Computed values

Q: What does r²SCAN+rVV10 give for As1 Cd1 La1 O1 [P4/nmm]?
A: The volume is 20.4 A^3/atom.

Q: What does HSE06+D3 give for C1 O1 S1 [R3m] (at p = 4.5 GPa)?
A: The volume is 16.4 A^3/atom.

Task: estimate the HSE06 result for As1 In4 P3 [Pm-3m] (uniaxially strained by -1% along [110]).
Answer: volume 21.1 A^3/atom

Task: estimate the PBEsol result for Ga4 La4 O4 S5 Se3 [Pm].
Answer: volume 18.6 A^3/atom

Task: estimate the r²SCAN+D3(BJ) result for S3 Se1 Sn2 [C2/m].
Answer: volume 24.2 A^3/atom

Task: estimate the MS-B86bl result for Cs4 Si1 Sn1 Zn2 [Amm2].
Answer: volume 43.7 A^3/atom

Q: What does r²SCAN give for Cd1 Mg2 S2 Te3 Zn2 [Cm]?
A: The volume is 27.5 A^3/atom.

Task: estimate the LDA result for Al1 C1 Ti2 [R-3m].
Answer: volume 13.4 A^3/atom

Q: What does MACE-MPA-0+D3(BJ) (machine-learned potential) give for N1 O2 Ta1 Zn1 [I4/mcm]?
A: The volume is 11.5 A^3/atom.

Q: What does r²SCAN+rVV10 give for ZrW2S2Se4 [P-3m1]?
A: The volume is 21.1 A^3/atom.

Task: estimate the PBEsol result for Mo3 Rh2 W3 [P-4m2].
Answer: volume 15.0 A^3/atom

In the lab, unstrained PtSi (Pnma) shows a volume of 14.95 Å³/atom (diffraction).
Task: estimate the r²SCAN+SOC result for orthorhombic PtSi [Pnma] (-1% uniaxial strain along [001]).
Answer: volume 15.0 A^3/atom

Task: estimate the SevenNet-0 (machine-learned potential) result for Fe1 O1 Se2 Y1 [C2/m].
Answer: volume 17.5 A^3/atom

Task: estimate the PBEsol result for LaPt2Al [R-3m].
Answer: volume 20.3 A^3/atom

Task: estimate the r²SCAN result for As3 Ga3 In2 N2 [Imm2].
Answer: volume 19.5 A^3/atom

Task: estimate the HISS+SOC result for As1 Ba1 Ge1 Rh2 [I4mm] (-1.5% isotropic strain within the (001) plane).
Answer: volume 20.9 A^3/atom